Simulation summary

- C6H4N2O4 [P21/c]: rVV10 lattice constant a 5.462 Å, lattice constant b 5.426 Å, lattice constant c 11.85 Å, density 1.747 g/cm³, mean distance to the nearest neighbour 1.185 Å, β of the conventional cell 114.5 °; vs expt.: a = 5.684 Å (single crystal, single-crystal diffraction, on the paper's own axes)
- MgZrBi [P4/nmm]: DFT (r2SCAN) density 7.369 g/cm³, mean distance to the nearest neighbour 3.017 Å, lattice constant a 4.399 Å, lattice constant c 7.556 Å, mean distance from the Zr site to its 12 nearest neighbours 3.155 Å
- K5AuBi2 [R-3m]: MACE-MPA-0 (machine-learned potential) formation energy -0.42 eV/atom
- CsPdC2N2Br [I4/mmm], at p = 8 GPa: r²SCAN0 theoretical smallest direct gap 2.923 eV
- AgGaS2 [P3m1], ε_[11-20] = +3%, uniaxial: DFT (r2SCAN) volume 19.1 Å³/atom; vs expt.: unstrained AgGaS2 (I-42d): volume 21.30 Å³/atom (diffraction)
- SrMoPO2 [P4/mmm]: revTPSS theoretical band gap 0.00 eV
- Ag2CuSn [P3m1]: DFT (r2SCAN) (remark: doubtful) mean Fermi velocity 9.513 10⁵ m/s
- HfMnGaC [P-6m2], moments aligned ferromagnetically: DFT (r2SCAN) theoretical band gap 0.00 eV
- RuWO4 [I41md]: hybrid DFT (HSE06) theoretical band gap 0.78 eV
- paramontroseite VO2, ε_[001] = +2%, uniaxial: DFT (PBEsol) density of states within about 0.4 eV of the Fermi level 0.513 states/eV per atom, spin polarisation near the Fermi level 86.81 %, largest spin moment on one atom 0.774 μB, energy relative to the unstrained cell 1.095 meV/atom, uniaxial stress, positive in tension 1.622 GPa
- TaNiB [Cmcm], at p = 8 GPa: DFT (PBEsol) volume 10.6 Å³/atom
- U2O2Te [I4/mmm]: hybrid DFT (HSE06) net magnetic moment 1.20 μB/atom
- InGaAl3Sb5 [Cm], +0.8% biaxial strain in the (001) plane: DFT (PBEsol) mean electron effective mass 0.05 m_e
- open-framework Si (Si24), +3.38% shear, axes [010] and [100]: DFT (r2SCAN) energy relative to the unstrained cell 4.144 meV/atom, shear stress 1.813 GPa
- ordered Zr0.25Ti0.75V2N [I4mm]: PET-OMat-S (machine-learned potential) formation energy -0.88 eV/atom
- Zn3STe2 [Imm2]: DFT (PBEsol) formation energy -0.51 eV/atom
- Ba4BiO6 [R-3c], biaxial ε∥ = +1.2%, (10-10) plane: DFT (r2SCAN) volume 19.3 Å³/atom
- Sc2FeIr [P4/mmm]: MACE-MPA-0 (machine-learned potential) bulk modulus 123 GPa
- ordered Li3Pb2Ta0.5Nb0.5N4 [C2]: LC-ωPBE onset of strong absorption (10 per μm) 7.388 eV, reflectance at 589 nm 14.47 %, refractive index at 589 nm 2.228, extinction coefficient at 589 nm 0.000, refractive index at 193 nm 2.738, extinction coefficient at 193 nm 0.000
- SrNa2S2 [I4/mmm], in the SrAg2S2 lattice: PET-OMAD-S (machine-learned potential) bulk modulus 60 GPa
- CrMoAs2 [Pmc21], at p = 12 GPa: DFT (r2SCAN) lattice constant a 3.220 Å, lattice constant b 6.150 Å, lattice constant c 5.737 Å, density 8.706 g/cm³, mean distance to the nearest neighbour 2.415 Å, shortest distance from Cr to its first shell of neighbours 2.374 Å
- MnCo5 [Cmmm]: mBEEF density of states within about 0.2 eV of the Fermi level 0.619 states/eV per atom, spin polarisation near the Fermi level -48.34 %, largest spin moment on one atom 3.382 μB
- Pr2Zr2O5S2 [I4/mmm], biaxial ε∥ = +3%, (001) plane: DFT (PBEsol) largest spin moment on one atom 1.910 μB, energy relative to the unstrained cell 18.26 meV/atom, mean in-plane stress, positive in tension 5.781 GPa
- Ti2FePt [P4/mmm]: RPA@PBEsol (remark: doubtful: it includes the strain energy of another functional's geometry) formation energy -0.57 eV/atom
- ScI3 [P63/m]: HISS volume 46.5 Å³/atom
- body-centered cubic V, biaxial ε∥ = +1%, (111) plane: hybrid DFT (HSE06) theoretical band gap 0.00 eV; vs expt.: unstrained V (Im-3m): band gap 0 eV (a metal, no gap)
- SrPd2CdAl [I-4m2]: PET-OMat-S (machine-learned potential) volume 22.2 Å³/atom
- Pt7Ni [Fm-3m], ε_[111] = -1%, uniaxial: hybrid DFT (HSE06) (remark: doubtful: the cells may be in different spin or electronic states, so their differences needn't come from the stated change) energy relative to the unstrained cell -79.35 meV/atom, uniaxial stress, positive in tension -3.620 GPa
- CSe [Pnma], at p = 1 GPa: B3LYP theoretical band gap 3.83 eV
- ordered Mg0.5Zn0.5O [Pm]: MACE-MPA-0 (machine-learned potential) volume 12.2 Å³/atom
- C3H9ClSi [P21/m], +1% biaxial strain in the (100) plane: r²SCAN+D3(BJ) mean electron effective mass 0.54 m_e
- VW3S4Se4 [Imm2]: HSE06+D3(BJ) density of states within about 0.4 eV of the Fermi level 0.178 states/eV per atom